Cu3Mg(OH)6Cl2 (P-3m1): calculated and measured properties

### Lattice constant a
| source | value | notes |
|---|---|---|
| r2SCAN+D4 | 6.205 Å | calculated |
| r2SCAN | 6.227 Å | calculated |
| vdW-DF3-opt2 | 6.238 Å | calculated |
| HSE06 | 6.274 Å | calculated |
| r2SCAN+rVV10 | 6.196 Å | calculated |
| MS2 | 6.231 Å | calculated |
| PBE | 6.325 Å | calculated |
| PBEsol | 6.205 Å | calculated |
| revPBE | 6.409 Å | calculated |
| optB88-vdW | 6.267 Å | calculated |
| PBE0 | 6.27 Å | calculated |
| LDA | 6.1 Å | calculated |
| r2SCAN+U+rVV10 | 6.21 Å | calculated |
| AM05 | 6.236 Å | calculated |
| expt. | 6.273 Å | 293 K, diffraction |

### Volume
| source | value | notes |
|---|---|---|
| r2SCAN | 10.72 Å³/atom | calculated |
| r2SCAN+D3 | 10.54 Å³/atom | calculated |
| vdW-DF3-opt2 | 10.72 Å³/atom | calculated |
| revPBE+D3 | 10.66 Å³/atom | calculated |
| HSEsol | 10.52 Å³/atom | calculated |
| PBE+D3 | 10.71 Å³/atom | calculated |
| LDA | 10.04 Å³/atom | calculated |
| AM05 | 10.78 Å³/atom | calculated |
| PBE0 | 10.98 Å³/atom | calculated |
| PBEsol | 10.55 Å³/atom | calculated |
| r2SCAN+rVV10 | 10.56 Å³/atom | calculated |
| PBE | 11.24 Å³/atom | calculated |
| vdW-DF2 | 11.8 Å³/atom | calculated |
| revTPSS | 10.85 Å³/atom | calculated |
| expt. | 10.88 Å³/atom | 293 K, diffraction |

### Curie-Weiss temperature
| source | value | notes |
|---|---|---|
| r2SCAN+U+rVV10 | 22 K | calculated |
| expt. | 20.6 K | haydeeite, single crystal, x about 1 in Cu(4-x)Mgx(OH)6Cl2, Curie-Weiss susceptibility |